First-principles data

Task: estimate the HSE result for lutetium oxyhydride (LuHO) in P4/nmm, No. 129.
Answer: computed bandgap 2.8 eV

Task: estimate the r2SCAN+rVV10 result for CsKSr2Cl6 in Immm, No. 71.
Answer: computed bandgap 5.8 eV

Q: What does HSE give for strontium fluoride chloride (SrClF) in I4_1md, No. 109?
A: The computed bandgap is 6.7 eV.

Q: What does HSE give for Na5CuO2S in P4/mmm, No. 123?
A: The computed bandgap is 3.1 eV.

Q: What does HSE give for RbHgScF6 in Amm2, No. 38?
A: The computed bandgap is 4.5 eV.

Task: estimate the r²SCAN result for CaIr2H4 in I4_1/a, No. 88.
Answer: computed bandgap 0.0 eV

Task: estimate the r2SCAN+rVV10 result for KPd3Se3 in Imma, No. 74.
Answer: computed bandgap 0.0 eV

Q: What does r²SCAN give for WCrSi in Cmcm, No. 63?
A: The computed bandgap is 0.0 eV.

Task: estimate the DD-r2SCANH with spin-orbit coupling result for Ag2BiO3 in Pnn2, No. 34.
Answer: computed bandgap 1.6 eV
Experimentally, it has a band gap of 1.25 eV (orthorhombic Pnn2, ceramic, spectroscopic ellipsometry).

Task: estimate the HSE result for RbLu2F7 in Cmmm.
Answer: computed bandgap 8.8 eV

Q: What does GW (G₀W₀@r2SCAN) give for BaSnCl6 in P63/m (start: r²SCAN)?
A: The computed bandgap is 5.4 eV.

Q: What does HSE give for Li2BO2F in Pmc21?
A: The computed bandgap is 7.3 eV.